According to PBEsol, Mg-site Cd in MgFePd$_{6}$ in P4/mmm (substituted fraction x = 1/4) has a lattice constant a of 3.872 Å, a lattice constant c of 7.735 Å, a mean distance from the doped site to its 12 nearest neighbours of 2.788 Å and a change in volume per atom of 0.524 %.
According to PBEsol, a (101) slab of WRh$_{3}$Al$_{2}$ (~11 Å slab cut parallel to the {301} planes of the tetragonal parent structure) has a lattice constant a of 2.855 Å, a lattice constant b of 10.36 Å, a mean distance to the nearest neighbour of 2.522 Å and a height between the outermost atoms of 10.09 Å.
At the r2SCAN level, Ge substituting for Ga (5-fold site) in LaGa6 in P4/nbm (1 in 24) shows a lattice constant a of 6.080 Å, a lattice constant c of 7.666 Å, a mean distance from the doped site to its 5 nearest neighbours of 2.677 Å and a change in volume per atom of -0.472 %.
At the r2SCAN level, Ca-site K (site 1 of 2) in Ca$_{2}$RuAgO$_{6}$ in R3 (substituted fraction x = 1/14) shows a lattice constant a of 5.634 Å, a lattice constant c of 13.77 Å, a mean distance from the doped site to its 6 nearest neighbours of 2.682 Å and a change in volume per atom of 0.576 %.
According to PBEsol, RbTe in Pbam has a lattice constant a of 5.724 Å, a lattice constant b of 10.91 Å and a lattice constant c of 4.848 Å. As measured, it has a = 11.151, b = 5.854, c = 4.821 Å (Rietveld refinement of powder diffraction data, on the paper's own axes).
According to HSE06, Cu substituting for Ge (4-fold site) in titanite-type CaGe2O5 in C2/c (1 in 8) has a lattice constant a of 6.579 Å, a lattice constant b of 8.808 Å, a lattice constant c of 6.922 Å, a mean distance from the doped site to its 4 nearest neighbours of 1.824 Å and a change in volume per atom of 0.446 %.
At the r2SCAN level, hexagonal trisodium phosphide in P6$_{3}$/mmc shows a lattice constant a of 4.917 Å and a lattice constant c of 8.761 Å. When Na3P (P63/mmc) is measured, a = 4.98, c = 8.8 Å (Na3As type).
At the r2SCAN level, Sr$_{3}$ZnN in R$\bar{3}$m shows a lattice constant a of 7.401 Å and a lattice constant c of 9.075 Å.
According to r2SCAN, SrLa$_{2}$ in P$\bar{3}$m1 has a lattice constant a of 3.903 Å, a lattice constant c of 9.796 Å, a density of 4.696 g/cm³, a mean distance to the nearest neighbour of 3.733 Å and a shortest distance between two atoms of 3.649 Å.
According to HSE06, Sr$_{2}$GeO$_{4}$ (strontium orthogermanate) in I4/mmm has a lattice constant a of 3.836 Å, a lattice constant c of 12.34 Å, a density of 5.703 g/cm³, a mean distance to the nearest neighbour of 2.073 Å and a mean distance from Ge to its 6 nearest neighbours of 1.909 Å.
At the r2SCAN level, Nb-site Mo in NbNi$_{5}$ in F$\bar{4}$3m (substituted fraction x = 1/4) shows a lattice constant a of 6.514 Å, a mean distance from the doped site to its 16 nearest neighbours of 2.715 Å and a change in volume per atom of -0.692 %.
According to r2SCAN+D3(BJ), Zr$_{2}$Sn$_{4}$S$_{5}$ClSe$_{6}$ in P3m1 (middle pair) has a lattice constant a of 7.501 Å, a lattice constant c of 18.30 Å and a shortest distance between the two Cl atoms of 6.168 Å.